Crystal	Space group	System	experiment	Theory	Remark	Result
BaHfAl4	No. 216	+2% (111) biaxial strain, out-of-plane dimension fixed	-	PBE	-	electronic DOS in a window of about ±0.2 eV centered on the Fermi energy 0.739 states/eV per atom; mean in-plane normal stress in the tension-positive convention 2.748 GPa
NaAgO	No. 216	biaxially strained by +2% in the (001) plane	-	PBEsol	-	theoretical density 5.437 g/cm^3; mean nearest-neighbour (NN) spacing 2.443 Å; shortest Na–neighbor distance in the first coordination shell 2.443 Å; longest Na–X distance (X = first-shell neighbor) 2.443 Å; out-of-plane strain ε⊥ for the (001) orientation -1.018 %
cubic CeO2	-	-	volume 13.18 Å³/atom (298 K, diffraction)	r²SCAN	-	cell volume per atom 13.4 Å^3/atom
Sc2InN3	No. 12	ε = +1.5% along [001], all other strain components zero	-	PBEsol	-	mean nearest-neighbour (NN) spacing 2.244 Å; shortest In–neighbor distance in the first coordination shell 2.297 Å; longest In–X distance (X = first-shell neighbor) 2.347 Å
BiSb3S6	-	sheet, isotropic in-plane strain of +1.6%	-	PW91	-	calculated electronic band gap 0.61 eV
SiGe5N8	Pm	+1.5% biaxial strain in the (001) plane, other dimensions held	-	PET-MAD-S 1.6+D3(BJ) (machine-learned potential)	-	E(ε) − E(0) 7.737 meV atom⁻¹; mean in-plane normal stress in the tension-positive convention 6.813 GPa
ordered Si0.5Ge0.5	No. 187	-	-	GFN1-xTB (tight binding)	-	lowest zone-center optical phonon frequency (negative if imaginary) 47.41 cm-1
TaSiC2	No. 156	P3m1 ordering, 38% unlike pairs	-	TPSS	doubtful: it includes the strain energy of another functional's geometry	heat of formation -0.01 eV/atom
ordered Ge0.5Sn0.5Se2	-	sheet	-	HSE06	doubtful: the step to a band edge, which was taken from another method's bands, may not hold here	E_vac − E_CBM 5.25 eV
cubic perovskite EuNbO3	-	-	EuNbO3 (Imma): volume 12.99 Å³/atom (300 K, diffraction)	MACE-MPA-0 (machine-learned potential)	-	cell volume per atom 13.6 Å^3/atom
Ge2Ga2O5	No. 164	-	-	r²SCAN	doubtful	electron effective mass m* 0.93 mₑ
Ge2PBr	-	sheet	-	r²SCAN	-	E_vac − E_CBM 4.31 eV
PbSnSSe	R3m	-2% biaxial strain in the (0001) plane	-	PBEsol	-	out-of-plane strain ε⊥ for the (0001) orientation 2.210 %
MnCoSb2As2	No. 6	under an applied pressure of 12 GPa	-	r²SCAN	-	electronic DOS in a window of about ±0.2 eV centered on the Fermi energy 0.388 states/eV per atom; spin polarization ratio near the Fermi energy -43.89 %; highest spin moment of any atom 2.177 Bohr magnetons
KLaZr2O6	No. 25	under an applied pressure of 6 GPa	-	PBE	-	calculated smallest direct gap 3.411 eV
calcite-type ScBO3	No. 167	under an applied pressure of 6 GPa	-	GW (G0W0 from PBE)	-	calculated electronic band gap 7.05 eV
Ni4AuCuSn2	No. 166	biaxially strained by +4.5% in the (0001) plane	-	PBEsol	-	out-of-plane strain ε⊥ for the (0001) orientation -2.802 %
ordered Ga0.5Al0.5N	No. 156	biaxially strained by +1.6% in the (0001) plane	-	revPBE+D3(BJ)	-	electron effective mass m* 0.24 mₑ
Hg2SSe	Cm	-	-	PBEsol	-	energy relative to the ordered Cm structure 1.702 meV atom⁻¹
ordered MgGa0.5Al1.5O4	No. 12	-	-	PBE	-	cell volume per atom 9.8 Å^3/atom
CuPt-ordered GaAlAs2	R3m	-	-	PBE+D3(BJ)	-	cell volume per atom 23.0 Å^3/atom
Zn2NCl	P3m1	-	-	LDA	without LO-TO splitting	highest Γ-point phonon frequency 620 cm-1
Mg2Cu3Au	R-3m	-	-	LDA	-	theoretical density 8.278 g/cm^3; mean nearest-neighbour (NN) spacing 2.597 Å; lattice parameter a 4.864 Å; ⟨dNN⟩ (Au site, 6-fold coordination) 2.556 Å
HfMoN2	No. 187	-	-	LAK	-	heat of formation -0.96 eV/atom
VMoC2	No. 123	-	-	PBE+SOC	-	calculated electronic band gap 0.00 eV
CoNiCuIn	No. 216	keeping the CoNiCuAl lattice	-	RPBE	-	mean Fermi speed 2.324 10⁵ m/s; highest spin moment of any atom 0.655 Bohr magnetons
WTaS4	-	sheet	-	MS2	-	electronic DOS in a window of about ±0.2 eV centered on the Fermi energy 0.391 states/eV per atom
WTi4C5	No. 166	-	-	PBE	-	electronic DOS in a window of about ±0.2 eV centered on the Fermi energy 0.240 states/eV per atom
CrTeO6	No. 31	-	-	rev-vdW-DF2	-	calculated electronic band gap 0.00 eV
Ru2CuAl6	C2/m	-	-	optB88-vdW	-	lowest zone-center optical phonon frequency (negative if imaginary) 106.0 cm-1
NbMnB4	No. 47	-	-	SCAN	-	magnetic moment 0.00 Bohr magnetons per atom
KLaTi2O6	No. 38	keeping the KLaHf2O6 lattice	-	PBE	-	mean nearest-neighbour (NN) spacing 2.044 Å; ⟨dNN⟩ (Ti site, 6-fold coordination) 2.090 Å